Crystal  Space group  Case  Theory  Remark  Result  lab value
triclinic Ag4SiGeS6  P1  -  PET-OMat-S (machine-learned potential)  -  compression modulus 50 GPa  -
monoclinic TlGeTe3  P21/m  at p = 2 GPa  r²SCAN  doubtful: the cells may differ in a second way, such as a distortion that only some of them made, so their differences needn't come from the stated change  calculated density 7.438 g/cm3; mean distance to the closest neighbouring atom 2.986 angstrom; shortest Te–X distance (X in the first shell) 2.847 angstrom; longest Te bond length in the first coordination shell 3.608 angstrom; change in cell volume -7.382 %  -
tetragonal Au4Ti  I4/m  biaxial ε_∥ = -2%, (001) plane  optPBE-vdW  doubtful: the average over energy may be far from the value at the Fermi level itself, and can even change the other way  near-Fermi-level density of states (DOS, window half-width ≈ 0.2 eV) 0.716 states/eV per atom  -
hexagonal SnPt2U  P63/mmc  biaxial ε_∥ = +2.4%, (0001) plane  GGA-PBEsol  -  net magnetic moment μ 0.32 μ_B/atom  -
tetragonal Ag2Au5Mg  I4/mmm  -  HSE  -  computed band gap E_g 0.00 eV  -
monoclinic SnSi4Ge4C  Cm  biaxial ε_∥ = +1.5%, (100) plane  r2SCANh+SOC  -  cell volume per atom 20.3 Å3/atom  -
tetragonal Co6VGe  P4/mmm  biaxial ε_∥ = -0.5%, (001) plane  GGA-PBEsol  -  near-Fermi-level density of states (DOS, window half-width ≈ 0.2 eV) 1.207 states/eV per atom; spin polarisation of the electronic states near the Fermi level -51.03 %; maximum spin magnetic moment on a single atom 1.451 μ_B; energy relative to the unstrained structure 0.360 meV per atom; mean in-plane stress (negative in compression) -1.058 GPa  -
orthorhombic Ag2BaSiS3Se  Cmm2  -  vdW-DF-C09  doubtful: it includes the strain energy of another functional's geometry  ΔE relative to the Cm configuration 1.781 meV per atom  -
rhombohedral Al4Pt2Ti  R-3m  biaxial ε_∥ = +0.75%, (11-20) plane  r²SCAN  -  net magnetic moment μ 0.13 μ_B/atom  -
rhombohedral SrCs2Te2O8  R-3m  -  r²SCAN  -  formation energy per atom -1.71 eV atom⁻¹  -
C4H3F2N  Pbca  -  r2SCAN+D3(BJ)  doubtful  c 13.33 angstrom; shortest F–X distance (X in the first shell) 1.342 angstrom; longest F bond length in the first coordination shell 1.345 angstrom  a = 5.551, b = 11.017, c = 13.597 Å (120 K, diffraction, on the paper's own axes)
SnSe3  P4/nmm  -  HSE  -  computed band gap E_g 0.00 eV  -
orthorhombic AuCo5  Cmmm  -  mBEEF  -  net magnetic moment μ 1.52 μ_B/atom  -
orthorhombic CuPtWNb  Pmm2  at p = 16 GPa  r²SCAN  -  cell volume per atom 14.2 Å3/atom  -
scheelite lutetium orthoniobate  I41/a  biaxial ε_∥ = +2.4%, (001) plane  PBEsol0  -  computed band gap E_g 6.09 eV  -
hexagonal NiSrSe3  P63mc  -  PET-MAD-S 1.6 (machine-learned potential)  -  cell volume per atom 23.1 Å3/atom  -
HP2-silicon(IV) sulfide  P21/c  -  r²SCAN  doubtful  harmonic mean of the directional hole effective masses 1.840 m_0  -
hexagonal Ca3Sr3As4Sb2  P-62m  -  GGA-PBEsol  -  cell volume per atom 29.9 Å3/atom  -
monoclinic Ga2SeS  P21/m  -  r2SCAN+D3(BJ)  -  effective mass of electrons 0.19 m_0  -
hexagonal Al3Ga2NiZr3  P-62m  -  SevenNet-l3i5 (machine-learned potential)  -  elastic constant C44 48.28 GPa; Poisson's ratio (Voigt–Reuss–Hill average) 0.356; longitudinal sound speed in the polycrystalline material 5.338 km/s; polycrystalline transverse sound velocity 2.521 km/s; Debye temperature Θ_D from the average sound velocity 327.1 K  -
orthorhombic WMo3Te8  Imm2  biaxial ε_∥ = +1.5%, (010) plane  rev-vdW-DF2  doubtful  effective mass of electrons 0.53 m_0  -
triclinic Ta2TiHfSe2Te6  P1  -  PET-OMat-S (machine-learned potential)  doubtful: it includes the strain energy of another functional's geometry  formation energy per atom -0.65 eV atom⁻¹  -
tetragonal Pt3ReDy2Si4  P-4m2  -  GGA-PBEsol  -  formation energy per atom -1.01 eV atom⁻¹  -
monoclinic Zn4SiGe3O12  Cm  biaxial ε_∥ = +2%, (010) plane  HSE  -  computed direct band gap 4.824 eV; energy relative to the unstrained structure 1.160 meV per atom; mean in-plane stress (negative in compression) 0.947 GPa  -
orthorhombic CBr2S4  Pna21  -  GW (G₀W₀@r2SCAN)  -  computed direct band gap 3.427 eV  -
tetragonal Co4FeMn3  P4/mmm  -  GGA-PBEsol  -  lowest optical phonon frequency at Γ (imaginary shown as negative) 114.2 cm⁻¹  -
tetragonal Nb5LaK2O15  P4/mbm  -3.6% biaxial strain parallel to (001), zero out-of-plane strain  GW (G₀W₀@r2SCAN)  -  computed direct band gap 3.561 eV  -
Nb2MoO8  Cmm2  -1.2% uniaxial strain along [010]  GGA-PBEsol  -  energy relative to the unstrained structure 1.837 meV per atom; uniaxial normal stress (compression negative) -3.406 GPa  -
tetragonal CuNi4Pt3  I4/mmm  -  GGA-PBEsol  -  cell volume per atom 12.4 Å3/atom  -
TiZn2Al5  C2/m  -2% biaxial strain in the (010) plane  MACE-MPA-0 (machine-learned potential)  doubtful  cell volume per atom 15.0 Å3/atom  -
trigonal MoAl2O6  P-31m  -  TASK  -  effective mass of electrons 2.44 m_0  -
orthorhombic C10H6As4S4  Fmmm  -  r2SCAN+D3(BJ)  -  formation energy per atom 0.22 eV atom⁻¹  -